Q: What does DFT-PBE give for the (11-20) surface of CoCu (P-6m2) (4.9 Å film)?
A: The work function is 3.80 eV.

Task: estimate the DFT-PBEsol result for a (112̄0)-oriented surface of silicon carbide (SiC) (R3̄m) (9.2 Å thick film).
Answer: work function 4.91 eV
Measurements on SiC (phase not stated) find a work function of 4.4 eV.

Q: What does DFT-PBEsol give for CoNiGe₂Si₂ (112̄0) (R3m) (7.8 Å thick film)?
A: The work function is 4.92 eV.

Q: What does DFT-PBE give for a Sb_Se⁰ center (next to 1 Bi and 5 Sb) in a sheet of BiSb₃Se₂Te₄ (simulation box of 20 atoms)?
A: The work function is 4.91 eV.

Task: estimate the DFT-PBEsol result for a (001) film of CrP (about 9 Å thick, with As for the outermost P).
Answer: work function 4.89 eV

Q: What does DFT-PBEsol give for Cs₂GeCS (112̄0) (P6̄m2) (7.1 Å thick film)?
A: The work function is 3.60 eV.

Q: What does DFT-r2SCAN give for a (110) film of cobalt disilicide (CoSi₂) (thickness: approx. 9 Å)?
A: The work function is 4.94 eV.

Q: What does DFT-PBE give for Fe₃CoB₂ (110) (Fmm2) (7.2 Å thick film)?
A: The work function is 4.33 eV.

Q: What does vdW-DF-cx give for the (100) surface of NbW2 (Fmmm) (8.0 Å film)?
A: The work function is 4.29 eV.

Q: What does DFT-PBE give for MnNiSeTe (112̄0) (P3m1) (7.8 Å thick film) (remark: doubtful)?
A: The work function is 4.78 eV.

Task: estimate the DFT (LDA) result for B2 AlNi (110) (Pm3̄m) (16.4 Å thick film).
Answer: work function 4.81 eV
Measurements on it find a work function of 4.8 eV (single crystal, (110) face).

Q: What does DFT-PBE give for WMoN (110) (P2/m) (9.9 Å thick film)?
A: The work function is 4.07 eV.

Task: estimate the DFT-PBE result for a sheet of TiMoSe₄.
Answer: work function 5.58 eV

Q: What does DFT-PBEsol give for an As_Se center in a sheet of niobium diselenide (NbSe₂) (As doping level: 12.5%) (remark: doubtful)?
A: The work function is 5.40 eV.

Q: What does PW91 give for the (100) surface of YAg2 (I4/mmm) (9.1 Å film)?
A: The work function is 3.54 eV.

Q: What does DFT-r2SCAN give for a sheet of SnSTe (P3m1) (5-layer slab) (remark: doubtful)?
A: The work function is 5.71 eV.